When cubic LiAg2Ge [Fm-3m] is calculated with MACE-MPA-0 (machine-learned potential) (remark: without LO-TO splitting), the ω_max(Γ) is 312 cm-1.
When W2Mo [P-3m1] (+1.5% biaxial strain in the (0001) plane) is calculated with PBEsol (remark: without LO-TO splitting), the ω_max(Γ) is 219 cm-1.
When monoclinic W4MoC5 [Cm] is calculated with PET-MAD-S 1.6 (machine-learned potential), the cell volume per atom is 11 Å^3/atom.
We ran PBE on orthorhombic TaNb3Bi4 [Pmm2] (+2% uniaxial strain along [001]) and found that its a is 3.814 Å, its b is 3.836 Å, its unit-cell parameter c is 12.82 Å, its crystal density is 11.47 g cm⁻³, its average nearest-neighbor distance ⟨dNN⟩ is 2.893 Å and its minimum first-shell distance around Bi is 2.891 Å.
When BaLaMn2O6 [P4/mmm] is calculated with PBE+U, the net magnetization is 0.7 μB/atom. Measurements on it find a saturation moment per atom of 0.6 μB (A-site ordered perovskite, tetragonal, in 5 T field, magnetization).
When corundum-type Mg4Ta2O9 [P-3c1] (-1.5% biaxial strain in the (11-20) plane) is calculated with PBEsol, the cell volume per atom is 11 Å^3/atom. Experiment gives unstrained Mg4Ta2O9 (P-3c1) a volume of 10.82 Å³/atom (diffraction).
We ran PBE on Fe5B2Si [I4/mcm] (+1.5% uniaxial strain along [001], other dimensions held) and found that its D(E) averaged from about 0.4 eV below to about 0.4 eV above EF is 0.824 states/eV per atom, its electron spin polarization in an energy window around EF is -39.99 %, its largest single-site spin moment (m_max) is 2.165 μ_B, its elastic strain energy is 1.736 meV atom⁻¹ and its σ (uniaxial, tension positive) is 4.210 GPa.
We ran PBE on bcc Ta and found that its cell volume per atom is 18 Å^3/atom. Experiment gives Ta (Im-3m) a volume of 18.06 Å³/atom (diffraction).
When trigonal SnReSe4 [P3m1] is calculated with rev-vdW-DF2, the net magnetization is 0.1 μB/atom.
We ran PET-MAD-S 1.6 (machine-learned potential) on tetragonal CdZn4S5 [I-4m2] (+3% biaxial strain in the (110) plane) and found that its cell volume per atom is 21 Å^3/atom.
When orthorhombic Pd3Cu [Cmmm] (+1.6% biaxial strain in the (001) plane, other dimensions held) is calculated with PBE, the calculated bandgap energy is 0.0 eV.
When orthorhombic CdPb5S6 [Cmm2] is calculated with rev-vdW-DF2 (remark: doubtful: the gap is so narrow that the bands may be inverted), the effective mass of electrons is 0.24 m₀.
We ran r²SCAN on CaPbHfTiO6 [Pm] (at 6 GPa) and found that its a is 3.946 Å, its b is 3.931 Å, its unit-cell parameter c is 8.053 Å, its crystal density is 7.571 g cm⁻³ and its average nearest-neighbor distance ⟨dNN⟩ is 2.027 Å.
We ran PBEsol on tetragonal Sr2ZrRuO6 [I4/m] (+2.4% uniaxial strain along [001], other dimensions held) and found that its net magnetization is 0.2 μB/atom.
When monoclinic HgP2 [P2_1/c] is calculated with HSE06, the calculated bandgap energy is 0.8 eV.
When orthorhombic TlCuO [Cmcm] is calculated with LDA (remark: doubtful: the gap is so narrow that the bands may be inverted), the effective mass of electrons is 0.12 m₀.
We ran PBEsol on orthorhombic CaMnAsBr [Pmm2] (remark: not the ground state) and found that its D(E) averaged from about 0.2 eV below to about 0.2 eV above EF is 0.227 states/eV per atom, its mean Fermi speed is 2.944 10⁵ m/s, its electron spin polarization in an energy window around EF is -27.27 % and its largest single-site spin moment (m_max) is 4.255 μ_B.
We ran PET-OMAD-S+D3(BJ) (machine-learned potential) on rhombohedral YSc2In2N5 [R3m] and found that its cell volume per atom is 12 Å^3/atom.
When orthorhombic HfGeSi2O8 [Imm2] (at 20 GPa) is calculated with PBEsol, the cell volume per atom is 9 Å^3/atom.
We ran r²SCAN on trigonal InGa3Al2As6 [P3m1] (+1% biaxial strain in the (11-20) plane, other dimensions held) and found that its effective mass of electrons is 0.07 m₀.
When BaCaLuAsO6 [P42/mmc] is calculated with MACE-MPA-0 (machine-learned potential), the cell volume per atom is 13 Å^3/atom.
We ran r²SCAN on TiRuO3 [R3c] (at 7.5 GPa) and found that its effective mass of electrons is 1.29 m₀.
When cubic LaAlO3 [Pm-3m] is calculated with PET-OMat-S (machine-learned potential), the cell volume per atom is 11 Å^3/atom. Measurements on it find a volume of 11.08 Å³/atom (diffraction).
We ran PET-OMat-S (machine-learned potential) on H-phase Ti2AlN and found that its formation energy per atom is -1.2 eV per atom.
We ran PBE on cubic La2PtTiS6 [Fm-3m] and found that its cell volume per atom is 21 Å^3/atom.
We ran r²SCAN on a sheet of GaSe and found that its EA is 3.6 eV.
We ran optB88-vdW on rhombohedral CuIn [R-3m] (remark: doubtful: it includes the strain energy of another functional's geometry) and found that its formation energy per atom is 0.2 eV per atom.
We ran PBE0@PBE on MgSiO3 [C2/m] (+3% biaxial strain in the (100) plane) and found that its calculated bandgap energy is 7.0 eV. Experiment gives unstrained MgSiO3 (enstatite, Pbca) a band gap of 8.8 eV (300 K, normal-incidence specular reflectance).
When hexagonal WReS4 [P-6m2] is calculated with PBE, the D(E) averaged from about 0.2 eV below to about 0.2 eV above EF is 0.586 states/eV per atom.
When AlInO3 [R3c] is calculated with MACE-MPA-0 (machine-learned potential), the elastic stiffness constant C44 is 84.44 GPa.
When rhombohedral CdZnTeSe [R3m] is calculated with GLLB-SC, the calculated bandgap energy is 1.5 eV.
When a two-dimensional (2D) nanosheet of MgCl2 is calculated with PBEsol, the EA is 2.2 eV.